DFT results

In the lab, CsErSe3Zn (Cmcm) shows an optical gap of 2.56 eV (for the face normal to the 10.9 Å axis, at an unstated temperature, by optical absorption, on a single crystal).
Q: What does MS2 give for CsErSe3Zn (space group Cmcm, No. 63) (remark: 4f levels left out)?
A: The calculated E_g (direct) is 2.48 eV.

In the lab, InSb (F-43m) shows a band gap of 0.17 eV (ZnS type, 298 K).
Q: What does PBE0 give for InSb (r2SCAN+rVV10 optimized structure)?
A: The calculated E_g (direct) is 0.90 eV.

Experiment gives GaP (F-43m) a smallest direct gap of 2.9 eV (300 K).
Task: estimate the DFT-PBE result for GaP.
Answer: calculated E_g (direct) 1.58 eV

In the lab, B4C (icosahedral, R-3m) shows a band gap of 2.0 eV.
Q: What does G0W0@r²SCAN give for B4C (space group Cm, No. 8) (geometry optimized with r2SCAN)?
A: The calculated E_g (direct) is 4.39 eV.